Calculations on triclinic GaLaS₅Sr₂ (space group P1̄) with DFT-r2SCAN yield a net magnetization of 0.00 μB per atom.
With DFT-r2SCAN, we obtain for the orthorhombic Y₂BC₂H (101) surface (space group Pnma) a surface energy γ of 1.62 J/m².
With r2SCAN+U, we obtain for monoclinic BCoO₆W (space group C2) a mass density of 6.21 g/cc and a decomposition energy (negative if stable) of 78 meV per atom.
With DFT-HSE06, we obtain for hexagonal LaO₃Tl (space group P6₃/mmc) a formation energy of -2.10 eV per atom.
With DFT-r2SCAN, we obtain for BaYGe2 (space group P21/c) a mass density of 5.44 g/cc, a decomposition energy (negative if stable) of 49 meV per atom, a cohesive energy of 4.28 eV per atom and a DOS at E_F of 0.41 per eV per atom.
Calculations on orthorhombic MgMn₂Pd₃ (space group Pmmm) with DFT-r2SCAN yield a volume per atom of 15.1 Å³ per atom.
With DFT-r2SCAN, we obtain for trigonal ordered Cs₁.₅Na₀.₅RuO₄ (space group P3̄m1) (remark: the crystal is unstable) an energy required to liberate one O₂ molecule of 0.30 eV per molecule.
Calculations on orthorhombic RhS₄V (space group Pnma) with HSE06+D3 yield a formation energy of -0.87 eV per atom.
With DFT-r2SCAN, we obtain for orthorhombic Sc₃Se₄ (space group Cmmm) a mass density of 4.70 g/cc, a decomposition energy (negative if stable) of -9 meV per atom, a cohesive energy of 5.13 eV per atom and a DOS at E_F of 0.29 per eV per atom.
Calculations on monoclinic AlAuSi₂ (space group C2/m) with DFT-r2SCAN yield a computed E_gap of 0.00 eV.
Calculations on monoclinic CrGa₂O₅ (space group P2/m) with r2SCAN+U yield a formation energy of -2.11 eV per atom.
With DFT-r2SCAN, we obtain for Ti3Mn4GaH (space group P4/mmm) a formation energy of -0.24 eV per atom.
With DFT-r2SCAN, we obtain for the (10-1) surface of BeInAl2SiN5 (space group P21) a surface energy γ of 1.81 J/m².
Calculations on LiAl(SeO4)2 (space group C2/m) with DFT-r2SCAN yield a volume per atom of 11.6 Å³ per atom.
Calculations on triclinic Cu₂O₄Ti (space group P1̄) with r2SCAN+U+rVV10 yield a mass density of 5.41 g/cc and a decomposition energy (negative if stable) of 35 meV per atom.
Calculations on Cu2MoO3 (space group C2/m) with DFT-r2SCAN yield a volume per atom of 11.6 Å³ per atom.
Calculations on monoclinic AgCs₅S₂ (space group P2₁/c) with an optimally tuned hybrid (PBE-based, with a spin-orbit correction) yield a computed lowest direct band gap minus fundamental band gap from the optimally tuned hybrid of 0.06 eV.
Calculations on tetragonal In₂NiPd₅ (space group P4/nmm) with DFT-r2SCAN yield a net magnetization of 0.00 μB per atom.
With r2SCAN+rVV10, we obtain for triclinic Cl₆PtW (space group P1̄) a mass density of 5.25 g/cc, a decomposition energy (negative if stable) of 91 meV per atom, a cohesive energy of 3.69 eV per atom and a DOS at E_F of 0.19 per eV per atom.
Calculations on orthorhombic F₇GaPd (space group Immm) with r2SCAN+rVV10 yield a formation energy of -1.79 eV per atom.
With r2SCAN+rVV10, we obtain for Ni6AlP2Se4 (space group R3m) a formation energy of -0.51 eV per atom.
Calculations on monoclinic O₃V₂ (u: 3.5, j: 0.45, bands: r2scan, kelvin: 600) with r2SCAN+DMFT on the frontier bands at 600 K with U = 3.5 eV and J = 0.45 eV, paramagnetic yield a paramagnetic DMFT energy gap in a low-energy model of the frontier bands of 0.0 eV and a long-time local moment m_z (frontier-band DMFT, PM phase) of 1.7 μB. Measurements on O3V2 (C2/c) find a band gap of 0.6 eV (at an unstated temperature).
With DFT-r2SCAN, we obtain for tetragonal ordered W₄.₇₅Mo₀.₂₅Si (space group P4mm) a volume per atom of 15.3 Å³ per atom.
With r2SCAN+rVV10, we obtain for orthorhombic Bi₄Pd₃Rh₂ (space group Pmm2) a mass density of 12.30 g/cc, a decomposition energy (negative if stable) of 10 meV per atom, a cohesive energy of 4.15 eV per atom and a DOS at E_F of 0.52 per eV per atom.
Calculations on monoclinic GaLaMg₂MnP₄ (space group P2₁/c) with r2SCAN+rVV10 yield a volume per atom of 22.6 Å³ per atom.
Calculations on the trigonal C₃Re₂ScW (011̄2) surface (space group P3m1) with DFT-r2SCAN yield a surface energy γ of 2.70 J/m².
With DFT-r2SCAN, we obtain for tetragonal InMgN (space group I4̄m2) a mass density of 4.93 g/cc, a decomposition energy (negative if stable) of 178 meV per atom, a cohesive energy of 3.32 eV per atom and a DOS at E_F of 0.18 per eV per atom.
With DFT-r2SCAN, we obtain for tetragonal AlCo₄Mn₂Si (space group P4/mmm) a mass density of 7.50 g/cc, a decomposition energy (negative if stable) of -14 meV per atom, a cohesive energy of 4.64 eV per atom and a DOS at E_F of 0.37 per eV per atom.
Calculations on TaNb3Be4B4 (space group Pmm2) with DFT-r2SCAN yield a shear strain at maximum shear stress of 26 % and a peak shear stress of the perfect crystal on (001) along the a axis of 45.6 GPa.
With DFT-r2SCAN, we obtain for triclinic AcMnN₂ (space group P1) a maximum local magnetic moment of 3.21 μB and a magnetic polarization J of 0.00 T.
With r2SCAN+U, we obtain for tetragonal NiO₄ZnZr (space group P4₁22) a mass density of 5.72 g/cc.
Calculations on monoclinic O₇Sb₂Sn (space group C2/c) with r2SCAN+rVV10 yield a formation energy of -1.63 eV per atom.